Simulation summary

With DFT-LDA, we obtain for P₂TeO₈ in Pnnm (relaxed from P21/c) (remark: doubtful: it includes the strain energy of another functional's geometry) a formation enthalpy of -1.8 eV/atom.
Calculations on B₃P₂Sb in Cmc2₁ with r²SCAN yield a formation enthalpy of -0.1 eV/atom.
Calculations on potassium arsenite in R3̄m with GGA-PBE yield a formation enthalpy of -1.0 eV/atom.
Calculations on anti-ThCr2Si2-type La₂BiO₂ with MACE-MPA-0 (machine-learned potential) yield a formation enthalpy of -2.8 eV/atom.
With r²SCAN, we obtain for Co2P in Fm-3m a formation enthalpy of -0.5 eV/atom. As measured, Co2P (Pnma) has a formation enthalpy of -45 kcal/mol (298 K).
With PET-OMat-S (machine-learned potential), we obtain for W6PtCo in Pm-3 a formation enthalpy of 0.1 eV/atom.
With rev-vdW-DF2, we obtain for anduoite (ruthenium diarsenide) (remark: doubtful: it includes the strain energy of another functional's geometry) a formation enthalpy of -0.3 eV/atom.
Calculations on D022 TaPd3 in I4/mmm with rev-vdW-DF2 (remark: doubtful: it includes the strain energy of another functional's geometry) yield a formation enthalpy of -0.5 eV/atom. In experiments on it, the formation enthalpy is -144.4 kJ/mol (direct synthesis calorimetry at 1473 K).
With r²SCAN, we obtain for Ga₃AlPBi₃ in Cm (remark: doubtful: it includes the strain energy of another functional's geometry) a formation enthalpy of -0.1 eV/atom.
Calculations on SnCd2SeTe2 in P-3m1 with TPSS (remark: doubtful: it includes the strain energy of another functional's geometry) yield a formation enthalpy of -0.4 eV/atom.
With GGA-PBEsol, we obtain for Pd6AlBBi in P-6 a formation enthalpy of -0.4 eV/atom.
Calculations on ordered K₀.₅Li₀.₅HSe in P4̄m2 with GGA-PBEsol yield a formation enthalpy of -0.5 eV/atom.
With MACE-MPA-0+D3(BJ) (machine-learned potential), we obtain for ordered Rb₀.₅Li₀.₅TaO₃ in R32 a formation enthalpy of -2.8 eV/atom.
With AM05, we obtain for TaTi2C2Si in P-6m2 (remark: doubtful: it includes the strain energy of another functional's geometry) a formation enthalpy of -0.9 eV/atom.
With GGA-PBEsol, we obtain for ordered SrZr₀.₅Hf₀.₅O₃ in P4mm a formation enthalpy of -3.4 eV/atom.
With DFT-LDA, we obtain for HfGe₂SiO₈ in P3m1 (remark: doubtful: it includes the strain energy of another functional's geometry) a formation enthalpy of -2.5 eV/atom.
With GGA-PBE, we obtain for Ag2PbGeS4 in Aem2 (remark: doubtful: it includes the strain energy of another functional's geometry) a formation enthalpy of -0.2 eV/atom. In experiments on Ag2PbGeS4 (phase not stated), the formation enthalpy is -303.6 kJ/mol (298 K, saturated solid solution based on the compound, extrapolated from 240-290 C, EMF).
Calculations on Al3GaB2N6 in P1 with GGA-PBEsol yield a formation enthalpy of -1.2 eV/atom.
With GGA-PBE, we obtain for a two-dimensional crystal of ordered W₀.₅Mo₀.₅S₂ a formation enthalpy of -0.9 eV/atom.
Calculations on rutile germanium dioxide in P4₂/mnm (starting from orthorhombic Pnnm) with DFT-LDA yield a formation enthalpy of -2.0 eV/atom. When it is measured, the formation enthalpy is -580.1 kJ/mol (298.15 K).
Calculations on zinc-blende ZnO with GGA-PBE yield a formation enthalpy of -1.4 eV/atom. Experimentally, ZnO (wurtzite, P63mc) has a formation enthalpy of -1.81 eV/atom (300 K).
With MACE-MPA-0+D3(BJ) (machine-learned potential), we obtain for SnCdO2 in P4mm a formation enthalpy of -1.2 eV/atom.
Calculations on BaAl₂HfO₆ in R32 with r²SCAN yield a formation enthalpy of -3.2 eV/atom.
Calculations on CsPbI₂Br in Pmmm (starting symmetry: Pmmm) with GGA-PBEsol yield a formation enthalpy of -1.2 eV/atom.